DFT-r2SCAN gives MnFeNi2B4 in Pm a bulk modulus B$_{0}$ of 233 GPa. DFT-r2SCAN gives ordered Hf$_{0.75}$Ti$_{0.25}$NiGe in I$\bar{4}$2m a bulk modulus B$_{0}$ of 157 GPa. r²SCAN+U gives Mn$_{2}$TiO$_{6}$ in Pnnm a bulk modulus B$_{0}$ of 242 GPa. In the lab, GeSe (Pnma) shows a bulk modulus of 37.9 GPa. r²SCAN+rVV10 gives rhombohedral germanium selenide in R3m a bulk modulus B$_{0}$ of 39 GPa. DFT-r2SCAN gives ZnSc$_{8}$Hf$_{7}$N$_{16}$ in R$\bar{3}$m a bulk modulus B$_{0}$ of 238 GPa. r²SCAN+rVV10 gives HgTaHS$_{2}$ in P$\bar{6}$m2 a bulk modulus B$_{0}$ of 48 GPa. DFT-PBEsol predicts that Hf$_{3}$Zr$_{2}$C$_{2}$ in P3m1 has a bulk modulus B$_{0}$ of 138 GPa. DFT-r2SCAN gives KBiO2 in C2/c a bulk modulus B$_{0}$ of 33 GPa. r²SCAN+rVV10 gives CsScSe$_{2}$ in R$\bar{3}$m a bulk modulus B$_{0}$ of 45 GPa. DFT-r2SCAN predicts that ScTi$_{2}$B$_{2}$N$_{2}$ in R$\bar{3}$m has a bulk modulus B$_{0}$ of 255 GPa. DFT-r2SCAN predicts that Rh$_{3}$IrP$_{4}$Te$_{4}$ in R3 has a bulk modulus B$_{0}$ of 147 GPa. DFT-r2SCAN predicts that TiBeSi in Imma has a bulk modulus B$_{0}$ of 159 GPa. r²SCAN+rVV10 gives CdIn2SnP4 in I-4 a bulk modulus B$_{0}$ of 69 GPa. DFT-r2SCAN predicts that Eu2BN2Br in R-3m has a bulk modulus B$_{0}$ of 52 GPa. DFT-r2SCAN gives Si$_{2}$B$_{3}$O$_{6}$N in R32 a bulk modulus B$_{0}$ of 83 GPa. r²SCAN+rVV10 predicts that ordered Cd$_{0.5}$Zn$_{0.5}$HfN$_{2}$ in P3m1 has a bulk modulus B$_{0}$ of 194 GPa. DFT-PBEsol predicts that CaScAg$_{2}$ in P4/mmm has a bulk modulus B$_{0}$ of 60 GPa. DFT-r2SCAN predicts that NaPtAlO$_{4}$ in Imma has a bulk modulus B$_{0}$ of 151 GPa. DFT-r2SCAN predicts that Ni$_{9}$In$_{7}$Ga$_{2}$ in P6/mmm has a bulk modulus B$_{0}$ of 123 GPa. r²SCAN+U predicts that Cu$_{5}$ZnPt$_{2}$O$_{8}$ in Cmmm has a bulk modulus B$_{0}$ of 170 GPa. r²SCAN+rVV10 gives Ca$_{2}$GeSe$_{3}$ in Cm a bulk modulus B$_{0}$ of 44 GPa. DFT-r2SCAN gives Fe$_{3}$GePo$_{2}$ in P6$_{3}$/mmc a bulk modulus B$_{0}$ of 42 GPa. r²SCAN+rVV10 gives K$_{3}$LiFeH$_{6}$ in R$\bar{3}$c a bulk modulus B$_{0}$ of 31 GPa. DFT-r2SCAN gives ordered Mg$_{0.5}$Zn$_{2.5}$Be$_{2}$S$_{5}$ in Cm a bulk modulus B$_{0}$ of 82 GPa.